Simulation summary

formula, space group, case, method, remark, result, expt.
NiSi, Pmmn, "(110) surface, 8.8 Å film", DFT (PBEsol), -, calculated band gap 0.00 eV, "bulk NiSi (Pnma): band gap = 0 eV (a metal, no gap)"
Ga2PSb, I-42d, "(110) surface, 12.3 Å film", DFT (PBEsol), -, calculated band gap 0.74 eV, -
rhombohedral BaMoF6 (11-20) surface, "R-3, rhombohedral", 15.9-Å-thick slab, DFT (PBEsol), -, density of states within about 0.2 eV of the Fermi level 0.791 states/eV per atom; spin polarisation near the Fermi level 100 %; largest spin moment on one atom 1.390 μB, -
orthorhombic Ni2AgCu5 (110) surface, "Pmm2, orthorhombic", 10.4-Å-thick slab, r2SCAN meta-GGA, -, mean distance to the nearest neighbour 2.484 Å; distance between the film's outermost nuclei 8.861 Å; shortest distance between two atoms 2.441 Å, -
orthorhombic Ti4CdAg, "Pmmn, orthorhombic", -, DFT (PBEsol), -, density of states within about 0.4 eV of the Fermi level 0.843 states/eV per atom, -
Sr2Mg6Zn3, P-62m, -, HSE06 hybrid DFT, doubtful: it includes the strain energy of another functional's geometry, energy of formation -0.05 eV/atom, -
Fe13CoIr2, P4/mmm, -, r²SCAN+rVV10, -, net moment 2.43 μB/atom, -
MnFeIr2Co2Ga2, P-4m2, "Ti substituting for Mn, 1 in 4", r2SCAN meta-GGA, -, lattice constant a 4.184 Å; lattice constant c 5.901 Å; mean distance from the doped site to its 8 nearest neighbours 2.573 Å; change in volume per atom 0.669 %, -
orthorhombic Sr2ZnO3, "Pnma, orthorhombic", "Br at the O position (site 1 of 3), site fraction 1/24", BLYP+D3(BJ), -, calculated widest gap near the Fermi level 2.599 eV; calculated gap between filled and empty levels 0.000 eV, -
Ta3AlC2 MAX phase, -, "Bi at the Al position, site fraction 1/8", HSEsol, -, density of states within about 0.4 eV of the Fermi level 0.200 states/eV per atom, -
rhombohedral Fe2Co3, "R-3m, rhombohedral", -, r2SCAN meta-GGA, not the ground state, net moment 2.12 μB/atom, -
Co2Pt, -, "film, in (110) orientation,, thickness ≈ 7 Å, indexed as {100} in the underlying cubic cell", LDA (VWN), -, calculated band gap 0.00 eV, -
cubic WRh3 (311) surface, "Pm-3m, cubic", 10.4-Å-thick slab, r2SCAN meta-GGA, -, density of states within about 0.2 eV of the Fermi level 0.808 states/eV per atom, -
orthorhombic WSSe, "Pnnm, orthorhombic", "free-standing 2D crystal, thickness of 2 layers", rev-vdW-DF2, -, calculated band gap 1.33 eV, "WSSe (P3m1): optical gap = 1.89 eV (film, 1 layer, 4 K, reflectance contrast and photoluminescence)"
Ca2CuFeO3S, -, "film, in (100) orientation,, roughly 8 Å in thickness, outermost Fe sites occupied by Co", DFT (PBEsol), -, work function 4.07 eV, -
Zn8STe7, R3m, "neutral Zn vacancy (site 5 of 8), 48-atom cell", r²SCAN+rVV10, doubtful, calculated widest gap near the Fermi level 0.578 eV, -
Ca4IrZn, C2/c, "(001) surface, 5.5 Å film", r2SCAN meta-GGA, -, work function 2.70 eV, -
tetragonal Nb2Ru3Al, "P4/mmm, tetragonal", -, PET-OMat-S (machine-learned potential), -, bulk modulus 220 GPa, -
MgSc3Pd2, P4/mmm, -, r2SCAN meta-GGA, -, lattice constant a 3.375 Å; lattice constant c 10.29 Å; density 5.272 g/cm³; mean distance to the nearest neighbour 2.889 Å; shortest distance between two atoms 2.835 Å, -
orthorhombic AuCuZn2 (100) surface, "Pmmn, orthorhombic", 8.8-Å-thick slab, r2SCAN meta-GGA, -, work function 4.76 eV, -
tetragonal NbV3Ir4, "I4/mmm, tetragonal", -, DFT (PBEsol), doubtful: the cell and its end members may not have kept one structure, energy of mixing from NbIr and VIr in the P4/mmm structure 24.11 meV/atom, -
Heusler ScNi2Al (110) surface, -, 4.2-Å-thick slab, DFT (PBEsol), doubtful, density of states within about 0.2 eV of the Fermi level 0.640 states/eV per atom, -
Y2NCl3, Pbcn, "neutral Cl vacancy (8-fold site), 24-atom cell, from the pure elements", r2SCAN meta-GGA, doubtful, defect formation energy 4.68 eV, -
magnesium metasilicate post-perovskite, -, "Bi at the Si position, 16.7% Bi doping", HSE06 hybrid DFT, "doubtful: a missing or small moment may come from starting with too little spin, or none", calculated widest gap near the Fermi level 2.979 eV; calculated gap between filled and empty levels 0.000 eV, "undoped MgSiO3 (enstatite, Pbca): band gap = 8.8 eV (300 K, normal-incidence specular reflectance)"
monoclinic PtTa2Se6, "C2/m, monoclinic", "free-standing 2D crystal, 1L nanosheet", mBEEF, -, density of states within about 0.2 eV of the Fermi level 0.144 states/eV per atom, -
CaMg2Pd9, P4/mmm, "Zn substituting for Mg, 1 in 4", M11-L, -, density of states within about 0.4 eV of the Fermi level 0.614 states/eV per atom, -
Ir4Co5, -, "film, in (110) orientation,, thickness ≈ 11 Å, indexed as {100} in the underlying cubic cell", HSE06 hybrid DFT, -, calculated band gap 0.00 eV, -
orthorhombic Ga2NP (110) surface, "Pmc2_1, orthorhombic", 12.1-Å-thick slab, HISS, -, electron affinity 3.58 eV, -
Y3RhGa3Sn2, -, "film, in (10-10) orientation,, about 12 Å thick, orientation given in the ordered crystal's axes, with germanium in place of the outermost tin", HSE12s, -, calculated band gap 0.00 eV, -
tetragonal Zr2NbPd (110) surface, "P4/mmm, tetragonal", 9.5-Å-thick slab, HISS, doubtful: it includes the strain energy of another functional's geometry, surface energy 1.92 J/m2, -
orthorhombic TiRhSi (100) surface, "Pnma, orthorhombic", 9.3-Å-thick slab, DFT (PBEsol), -, density of states within about 0.2 eV of the Fermi level 0.696 states/eV per atom, -
orthorhombic LaTaN2O, "Pbcm, orthorhombic", "neutral La monovacancy, 40-atom cell, chemical potentials of the pure elements", r2SCAN meta-GGA, -, defect formation energy 9.95 eV, -